{"compound": "(1 0 3) SrMgO2 surface", "space_group": "Pnma", "method": "r²SCAN", "surface energy σ [J m⁻²]": 1.21}
{"compound": "PrIr2Si", "space_group": "I41/amd", "method": "r²SCAN", "remark": "4f moments left out", "net spin moment [Bohr magnetons per atom]": 0.00}
{"compound": "(10-10) ScRuSn surface", "space_group": "P-62m", "method": "r²SCAN", "surface energy σ [J m⁻²]": 1.53}
{"compound": "ThSiSe", "space_group": "I4/mmm", "method": "r2SCAN+rVV10", "density ρ [g/cm3]": 8.01, "energy relative to the most stable decomposition products [meV per atom]": 16, "cohesion energy [eV atom⁻¹]": 5.99, "density of states at the Fermi level [per eV per atom]": 0.14, "experiment": "ThSiSe (tetragonal, P4/nmm): density = 7.99 g/cm³ (X-ray density)"}
{"compound": "(1 1 0) V2WMo surface", "space_group": "Fm-3m", "method": "r²SCAN", "surface energy σ [J m⁻²]": 3.01}
{"compound": "NiCuAl", "space_group": "P3m1", "system": "(10-10) surface, no spin", "method": "r²SCAN", "surface energy σ [J m⁻²]": 2.01}
{"compound": "ScPdSi", "space_group": "Pnma", "method": "r²SCAN", "density ρ [g/cm3]": 6.01, "energy relative to the most stable decomposition products [meV per atom]": -24, "cohesion energy [eV atom⁻¹]": 5.27, "density of states at the Fermi level [per eV per atom]": 0.49}
{"compound": "Mn2Co3Ga", "space_group": "Immm", "method": "r²SCAN", "formation energy from the elements [eV atom⁻¹]": -0.18}
{"compound": "Hf2Zr6N", "space_group": "P-3m1", "system": "(02-21) surface", "method": "r²SCAN", "surface energy σ [J m⁻²]": 1.88}
{"compound": "Mg3Pt", "space_group": "P63cm", "method": "r²SCAN", "density ρ [g/cm3]": 5.92, "energy relative to the most stable decomposition products [meV per atom]": -33, "cohesion energy [eV atom⁻¹]": 3.32, "density of states at the Fermi level [per eV per atom]": 0.46}
{"compound": "Ni2ZnGa", "space_group": "Fm-3m", "method": "r²SCAN", "net spin moment [Bohr magnetons per atom]": 0.00}
{"compound": "Ta2NbTeI7", "space_group": "Cm", "method": "the study of doping limits (r2SCAN+rVV10, against HSE06's band edges)", "n-type Fermi-level pinning position below the conduction band edge [eV]": -0.22, "p-type Fermi level limit above Ev [eV]": 0.00}
{"compound": "YAu2Si2", "space_group": "I4/mmm", "method": "r²SCAN", "average energy of a set of vacancies [eV]": 0.66}
{"compound": "AgCd2GaTe2S2", "space_group": "Fmm2", "system": "neutral cadmium vacancy defect (Vac_Cd)", "method": "r2SCAN+rVV10", "total magnetic moment change ΔM upon vacancy formation [μB]": 0.00}
{"compound": "BaSn2P2", "space_group": "R-3m", "method": "r2SCAN+rVV10", "K0 [GPa]": 49}
{"compound": "LaFeTeO6", "space_group": "P-31c", "method": "r2SCAN+U", "modulus of elasticity in shear [GPa]": 56, "Young's modulus [GPa]": 148}
{"compound": "Magnéli phase V5O9", "method": "r2SCAN+U", "density ρ [g/cm3]": 4.67, "energy relative to the most stable decomposition products [meV per atom]": 3, "density of states at the Fermi level [per eV per atom]": 0.12}
{"compound": "Ba3In4Bi4", "space_group": "Immm", "method": "r2SCANh", "calculated band gap [eV]": 0.00}
{"compound": "alpha-dysprosium(III) sulfide", "method": "HSE06+D3", "mean atomic volume [Å3/atom]": 20.4, "experiment": "volume = 21.38 Å³/atom (diffraction)"}
{"compound": "Gd3GaO6", "space_group": "Cmc21", "method": "HSE06", "calculated band gap [eV]": 5.31}
{"compound": "(1 1 0) Sc3IrO surface", "space_group": "Cmcm", "method": "r2SCAN+rVV10", "vacuum work function [eV]": 3.43}
{"compound": "(1 1 0) Ca2InAsN4 surface", "space_group": "Pmn21", "method": "r²SCAN", "E_vac − E_VBM [eV]": 3.40}
{"compound": "NaTa3O8", "space_group": "P21/m", "method": "r²SCAN", "r2SCAN electronic dielectric constant": 3.15}
{"compound": "Ta8Fe", "space_group": "I4/mmm", "method": "r²SCAN", "remark": "the magnetic order is undecided", "net spin moment [Bohr magnetons per atom]": 0.00}
{"compound": "CoOs2B2", "space_group": "P4/mbm", "method": "r²SCAN", "remark": "the magnetic order is undecided", "net spin moment [Bohr magnetons per atom]": 0.00}
{"compound": "(1 0 5) Sc5Ga3 surface", "space_group": "I4/mcm", "method": "r2SCAN+rVV10", "surface energy σ [J m⁻²]": 1.65}
{"compound": "AgTaO3", "space_group": "C2/m", "method": "r2SCAN+rVV10", "mean atomic volume [Å3/atom]": 13.9, "experiment": "AgTaO3 (R3c): volume = 12.10 Å³/atom (diffraction)"}
{"compound": "SrLaPtAs2", "space_group": "C2/m", "method": "r²SCAN", "mean atomic volume [Å3/atom]": 25.2}
{"compound": "Cu5V2O10", "space_group": "P21/c", "method": "r2SCAN+U", "calculated band gap [eV]": 0.79, "experiment": "Cu5V2O10 (P21/c): band gap = 2.03 eV (film, spectroscopic ellipsometry)"}
{"compound": "(0 0 1) MnFe14Al surface", "space_group": "Cmmm", "method": "r²SCAN", "surface energy σ [J m⁻²]": 2.22}
{"compound": "HgGa2Se2", "space_group": "R-3m", "method": "optB86b-vdW", "net spin moment [Bohr magnetons per atom]": 0.00}
{"compound": "(11-20) MgZn2As2 surface", "space_group": "P-3m1", "method": "r2SCAN+rVV10", "depth of the valence band maximum below the vacuum level in semilocal DFT [eV]": 4.46, "χ (semilocal DFT) [eV]": 3.90}